Computed values

| crystal | symmetry | case | method | theoretical minimum direct band gap [eV] | measured |
|---|---|---|---|---|---|
| alpha-Ga2O3 | R-3c | - | HSE06@PBE | 4.610 | smallest direct gap 5.32 eV (corundum) |
| In$_{2}$AlAs$_{3}$ | No. 119 | with the lattice vectors of In$_{2}$AlP$_{3}$ | DFT-LDA | 0.910 | - |
| zinc-blende boron arsenide | - | biaxially strained by +2.4% in the (111) plane, cell otherwise fixed | r²SCAN | 3.175 | unstrained BAs (zinc blende, F-43m): smallest direct gap 4.12 eV (300 K, spectroscopic ellipsometry) |
| CsAu | Pm-3m | - | r²SCAN | 1.877 | - |
| cubic rubidium telluride | - | ε_[001] = -1%, uniaxial | HSE | 2.792 | - |
| NaCl-type calcium selenide | - | biaxially strained by -3% in the (001) plane | GW (G0W0@PBE) | 4.405 | unstrained CaSe (NaCl type, Fm-3m): smallest direct gap 4.9 eV (single crystal, 2 K, direct gap at X point) |
| Al$_{2}$PAs | No. 156 | - | GW (G0W0@PBE) | 2.670 | - |
| T2-MgAl$_{2}$C$_{2}$ | - | under an applied pressure of 4 GPa | GGA-PBEsol | 2.918 | - |